First-principles data

MACE-MPA-0 (machine-learned potential) predicts that BeCaAsH (P3m1) (remark: without LO-TO splitting) has a top optical phonon of 1431 cm-1. DFT (PBEsol) predicts that Ag4Pt2GaSi (P-6m2) (on the lattice of Mg4Pt2GaSi) has a resistivity from phonons at 300 K (in the basal plane) of 30.04 μΩ cm, a resistivity from phonons at 300 K (along c) of 86.13 μΩ cm, an electron-phonon coupling constant λ of 1.335 and an electrons' mean free path at 300 K of 3.063 nm. mBJ predicts that Co₄Nb₂Ta₂SiGe₃ (I-42m) (remark: doubtful) has a hole mass (harmonic mean over directions) of 0.603 m_e. revTPSS gives OsMn₂C₆As₆ (P-31m) a computed band gap of 0.00 eV. DFT (PBEsol) gives Sr2Pd2Ag (Immm) (+0.75% shear strain between [010] and [100]) a lowest optical phonon at the zone centre (negative if imaginary) of 71.31 cm⁻¹. PET-OMAD-S (machine-learned potential) predicts that InSc₄N₅ (Immm) (remark: doubtful) has a mean lattice thermal conductivity at 300 K of 13.04 W/(m K) and a mean lattice thermal conductivity at 300 K with a single isotope of each element of 13.05 W/(m K). DFT (PBEsol) gives AlNaRb₂H₆ (Fm-3m) a hole mass (harmonic mean over directions) of 0.913 m_e, a shear modulus (Hill average) of 22.57 GPa, a Young's modulus (Hill average) of 53.38 GPa, an elastic constant C11 of 51.75 GPa, an elastic constant C12 of 16.17 GPa and an elastic constant C44 of 26.46 GPa. r²SCAN+SOC gives NiAs-type SnIr (P6₃/mmc) (at 6 GPa) a computed band gap of 0.00 eV. DFT (r2SCAN) predicts that Mg₃CdO₄ (R-3m) has a static permittivity of 12.2. rMS-RPBEl predicts that AgSr₂As (R-3m) (constrained to the Sr₂AgP lattice) has a computed smallest direct gap of 0.621 eV. DFT (PBEsol) gives La2Se3S (Imm2) a bulk modulus of 48 GPa. r²SCAN+SOC predicts that W₂TaNbSi₂ (Fmm2) (constrained to the HfTaW₂Si₂ lattice) has a density of states within about 0.2 eV of the Fermi level of 0.710 states/eV per atom. DFT (r2SCAN) gives TlNaS (P3m1) (remark: without LO-TO splitting) a top optical phonon of 212 cm-1. DFT (r2SCAN) predicts that In₃Au₂CuNi₃Pd₃ (P-1) has a mean distance from Cu to its 12 nearest neighbours of 2.749 Å. HSEsol predicts that Sb₄SeTe₅ (C2/m) has a computed band gap of 0.25 eV. hybrid DFT (HSE06) gives Be₂Cd₂SSe₃ (P3m1) a computed band gap of 2.12 eV. SCAN gives Nb4CuAl (I422) a density of states within about 0.4 eV of the Fermi level of 0.864 states/eV per atom. hybrid DFT (HSE06) gives ZrHfPt (P4/nmm) (remark: without LO-TO splitting) a top optical phonon of 233 cm-1. hybrid DFT (HSE06) gives Nb2Pd (Fmmm) a computed band gap of 0.00 eV. DFT (r2SCAN) gives NiPt₂W (P4/mmm) a volume of 14.3 Å³/atom. DFT (PBEsol) gives indium(III) sulfide (In₂S₃) (C2/m) (remark: doubtful) a static permittivity of 26.2. When In2S3 (I41/amd) is measured, the static permittivity is 13.5. DFT (r2SCAN) predicts that zincblende cadmium sulphide (-0.5% uniaxial deformation along [001]) has a volume of 25.4 Å³/atom. As measured, unstrained CdS (F-43m) has a volume of 24.81 Å³/atom (diffraction). DFT (r2SCAN) predicts that AgNi₂Ir (R-3m) has a density of 13.15 g/cm³, a mean distance to the nearest neighbour of 2.573 Å, a lattice constant a of 2.679 Å and a mean distance from the Ir site to its 12 nearest neighbours of 2.608 Å. HISS predicts that BiVO₅ (C2/c) (constrained to the VSbO₅ lattice) has a computed band gap of 3.51 eV.